PET-OMat-S+D3(BJ) (machine-learned potential) gives beta-molybdenum disilicide (P6222, no. 180) a volume of 13.1 Å³/atom. Measurements on MoSi2 (I4/mmm) find a volume of 13.42 Å³/atom (diffraction). PBEsol gives TaZnCd2In3 (C2/m, no. 12) (on the lattice of VZnCd2In3) a density of states within about 0.2 eV of the Fermi level of 0.240 states/eV per atom.